CoPtFeMn (space group P4mm, #99); PBE; total magnetic moment per atom 2.23 μB per atom
Li2RhGa (space group I-4m2), neutral Rh-on-Ga antisite, under -3% of biaxial strain in the (001) plane, 32-atom cell; PBEsol; average outward movement of the atoms coordinating the defect site -0.010 Å; maximum atomic displacement in the host lattice 0.048 Å
BiSb3S3Te3 (space group Cm, #8), sheet, 1L; HSE06@PBE (remark: doubtful); conduction band minimum below the vacuum level 3.84 eV
Nb2Ta2C3 (space group R3m, #160); PET-OMAD-S (machine-learned potential); formation energy per atom -0.62 eV/atom
A15 GaNb3; PBE; atomic volume 17.4 Å^3/atom [lab value: volume = 17.21 Å³/atom (diffraction)]
Ga3In3As4PSb (space group Pm, #6); PET-OMat-S (machine-learned potential); arithmetic mean of the Voigt and Reuss shear moduli 28.85 GPa; E_VRH 73.04 GPa; highest phonon frequency at q = 0 for the cell used in the calculation 304.1 cm⁻¹; ΔH_mix relative to In3Ga3As5Sb (Pm) and In3Ga3P5Sb (Pm) 3.382 meV per atom; ν (Hill average) 0.266; hardness (Vickers, empirical estimate) 4.356 GPa
wurtzite AlP (space group P63mc, #186); LDA; calculated min. direct gap 2.215 eV [lab value: AlP (F-43m): smallest direct gap = 3.6 eV (298 K)]
MoWSe2Te2 (space group Pmn21, #31), sheet, 1L; PBE+D3(BJ); calculated bandgap energy 0.00 eV
L11 NiCu (space group R-3m); optB88-vdW; ⟨vF⟩ 3.574 10⁵ m/s
Pt2GeSi (space group Pmc21), Cu substituting for Pt (next to 4 Ge, 4 Pt and 2 Si), 1 in 16; PBEsol; ΔE_sub 1.27 eV
GeSnSTe (space group Amm2), sheet, 1 layer; rev-vdW-DF2; cleaving energy 0.47 J/m^2
GaLaMg (space group P31m, #157); PBEsol; density of states within about 0.4 eV of the Fermi energy 0.534 states/eV per atom
SnPbSeS (space group C2, #5); r2SCAN; highest phonon frequency at q = 0 for the cell used in the calculation 183.9 cm⁻¹
HfTiNbN3 (space group Imm2); r2SCAN; density of states within about 0.4 eV of the Fermi energy 0.363 states/eV per atom
HfGeO4 (space group Cmmm, #65), (1 0 0) facet, 9.8 Å slab; optB86b-vdW (remark: doubtful: it includes the strain energy of another functional's geometry); surface formation energy 1.29 J/m^2
NiRuGe2 (space group P21, #4), (1 0 0) facet, 9.4 Å slab; PET-OMat-S (machine-learned potential); surface formation energy 1.34 J/m^2
NbMoWS6 (space group P1); vdW-DF (remark: doubtful: it includes the strain energy of another functional's geometry); formation energy per atom -0.99 eV/atom
MoW2N3 (space group Amm2, #38), +1% biaxial strain in the (001) plane ({10-10} of the parent hexagonal lattice); TPSS; density of states within about 0.4 eV of the Fermi energy 0.552 states/eV per atom
NiSi2 (space group Fm-3m), (111) surface, 9.3 Å film; LDA; workfunction 4.68 eV [lab value: NiSi2 (Fm-3m): work function = 5.03 eV]
FeMn3La4Si4 (space group I-42m, #121); PBEsol; atomic volume 19.6 Å^3/atom
VF4, O replacing F (O_F) (1-fold site) in a sheet, 12.5% O-doped; LDA (remark: doubtful); ionization potential 7.68 eV
β-MoGe2 (space group I4/mmm, #139), (0 0 1) facet, 12.3 Å slab; PBE+rVV10L; density of states within about 0.2 eV of the Fermi energy 0.629 states/eV per atom
Hf4TiC2N3 (space group Cm), neutral Ti-on-Hf antisite (site 1 of 4), 30-atom cell, from the pure elements; SevenNet-0 (machine-learned potential); formation energy 0.32 eV
Al3NAs2 (space group I-4m2, #119), (1 0 0) facet, 7.5 Å slab; PET-OMAD-S (machine-learned potential); surface formation energy 0.68 J/m^2
GeSe, As replacing Se (AsSe) in a sheet, biaxial ε∥ = -1%, doping level 1 in 16; PBE; a-axis lattice constant 3.625 Å; thickness excluding van der Waals radii 1.667 Å; average of the 3 shortest interatomic distances from the doping site 2.506 Å; relative change in area per atom 0.000 %
LuBi, (001) film, about 12 Å thick, with As for the outermost Bi; PBEsol; workfunction 3.72 eV
orthorhombic PtSi (space group Pnma, #62), neutral interstitial N (N_i), Si-rich environment, 32 atoms per supercell; PBE; formation energy 2.00 eV
CoNi2Al3 (space group P-3m1), Ga substituting for Al (next to 2 Co and 6 Ni), 1 in 18; PBEsol; density of states within about 0.4 eV of the Fermi energy 0.584 states/eV per atom; DOS spin polarization near EF -1.84 %; largest atomic spin magnetic moment 0.070 μ_B
ordered Ge0.25Si0.75 (space group R3m, #160), Ga replacing Ge (GaGe), site fraction 1/7; PET-OMAD-S (machine-learned potential); ΔE_sub 0.27 eV
Ir3Pd (space group Pm-3m); PBE; density of states within about 0.4 eV of the Fermi energy 1.488 states/eV per atom; arithmetic mean of the Voigt and Reuss shear moduli 140.5 GPa; E_VRH 364.4 GPa; highest phonon frequency at q = 0 for the cell used in the calculation 204.8 cm⁻¹; mixing energy relative to Pd and Ir in the Fm-3m structure 178.3 meV per atom; ν (Hill average) 0.297
LiInO (space group P4/mmm, #123); MACE-MPA-0 (machine-learned potential); atomic volume 13.6 Å^3/atom
tetragonal WSi2 (space group I4/mmm), neutral Si vacancy, 27-atom cell; LDA; density of states within about 0.4 eV of the Fermi energy 0.336 states/eV per atom